{"compound": "rhombohedral LiBe4P3(0001) slab", "space_group": "R-3m", "method": "r2SCAN", "remark": "may be polar", "surface energy [J/m^2]": 1.17}
{"compound": "AuZn", "space_group": "P213", "system": "(111) surface", "method": "r2SCAN", "surface energy [J/m^2]": 1.05}
{"compound": "Chevrel-phase Mo3S4", "method": "r2SCAN+rVV10", "V/N [Å3/atom]": 19.0, "expt.": "volume = 18.99 Å³/atom (diffraction)"}
{"compound": "tetragonal Mg2HfMoCo4", "space_group": "P4/mmm", "method": "r2SCAN", "D_calc [g cm⁻³]": 8.29, "energy relative to competing phases [meV atom⁻¹]": 108, "E_coh [eV atom⁻¹]": 4.31, "N(EF) [per eV per atom]": 0.35}
{"compound": "CuZn9O10", "space_group": "P1", "method": "r2SCAN+U+rVV10", "compression modulus [GPa]": 151}
{"compound": "chalcopyrite BeSiAs2(110) slab", "method": "r2SCAN", "ionization potential [eV]": 5.45}
{"compound": "Co2Pd5GaS2", "space_group": "I4/mmm", "system": "double counting: fixed, bands: pbesol, kelvin: 600", "method": "PBEsol+DMFT at 600 K with a fixed double counting", "DMFT magnetic-ion character of the band-edge states (lesser of the two edge values, 0 if there is no gap or a broad band defines it) [%]": 0.00}
{"compound": "Ti5MnSb3", "space_group": "P63/mcm", "system": "(10-10) surface", "method": "r2SCAN", "E_vac − EF [eV]": 4.15}
{"compound": "tetragonal HfNbFe4Sn2", "space_group": "P4/mmm", "system": "double counting: fixed, bands: pbesol, kelvin: 600", "method": "PBEsol+DMFT at 600 K with a fixed double counting, paramagnetic", "gap in the paramagnetic DMFT spectral function [eV]": 0.0, "m*/m_band (DMFT)": 2.20, "γ_DMFT per f.u. [mJ/(mol K²)]": 51.0, "largest long-time local moment (z component, paramagnetic DMFT) [Bohr magnetons]": 0.70, "maximum instantaneous local moment along a single axis (DMFT) [Bohr magnetons]": 1.82}
{"compound": "orthorhombic GaGe2Sb", "space_group": "Pmma", "method": "r2SCAN+rVV10", "magnetic moment per atom [μB per atom]": 0.00}
{"compound": "CrP2N5", "space_group": "P-1", "method": "r2SCAN+rVV10", "V/N [Å3/atom]": 12.8}
{"compound": "rhombohedral TiW6Fe", "space_group": "R-3m", "method": "r2SCAN", "D_calc [g cm⁻³]": 16.27, "energy relative to competing phases [meV atom⁻¹]": 108, "E_coh [eV atom⁻¹]": 7.12, "N(EF) [per eV per atom]": 0.46}
{"compound": "LaGaO2", "space_group": "C2/m", "method": "r2SCAN", "D_calc [g cm⁻³]": 5.61, "energy relative to competing phases [meV atom⁻¹]": 41, "E_coh [eV atom⁻¹]": 5.86, "N(EF) [per eV per atom]": 0.18}
{"compound": "orthorhombic Cu2Mn3Se4", "space_group": "Pna21", "method": "HSE06", "calculated band-gap energy [eV]": 2.15}
{"compound": "monoclinic BaYAuSe3", "space_group": "P21/m", "method": "r2SCAN+rVV10", "formation energy per atom [eV atom⁻¹]": -1.74}
{"compound": "orthorhombic TiReB3", "space_group": "Cmcm", "method": "a learned potential, on a structure that the potential relaxed and DFT didn't", "volume of the MLFF-optimized structure without DFT optimization [Å3/atom]": 9.07, "formation energy from a machine-learning potential on its own relaxed structure without DFT relaxation [eV atom⁻¹]": -0.656, "MLP-predicted formation energy with respect to competing phases for a structure relaxed by the MLP only, without DFT [meV atom⁻¹]": 102}
{"compound": "rhombohedral C2NF3", "space_group": "R3m", "method": "HSE06+D3", "magnetic moment per atom [μB per atom]": 0.00}
{"compound": "tetragonal Sr3NiO5", "space_group": "I4/mmm", "method": "r2SCAN+U", "magnetic moment per atom [μB per atom]": 0.00}
{"compound": "Si3B22C4", "space_group": "P1", "system": "(01-1) surface", "method": "r2SCAN", "remark": "may be polar", "surface energy [J/m^2]": 2.51}
{"compound": "In2RuO5", "space_group": "P-1", "method": "r2SCAN", "formation energy per atom [eV atom⁻¹]": -1.47}
{"compound": "tetragonal U4Co3Ni", "space_group": "P-4m2", "method": "the RPA on the volume (on r2SCAN's orbitals)", "equilibrium volume V0 within the random phase approximation (RPA) [Å3/atom]": 14.78}
{"compound": "Y6TiF22", "space_group": "P-1", "method": "r2SCAN+rVV10", "V/N [Å3/atom]": 12.7}
{"compound": "rhombohedral FePd3Ga4", "space_group": "R3", "method": "r2SCAN", "D_calc [g cm⁻³]": 9.38, "energy relative to competing phases [meV atom⁻¹]": 71, "E_coh [eV atom⁻¹]": 3.99, "N(EF) [per eV per atom]": 0.39}
{"compound": "tetragonal Ir6Ge", "space_group": "I4/mmm", "method": "r2SCAN", "magnetic moment per atom [μB per atom]": 0.00}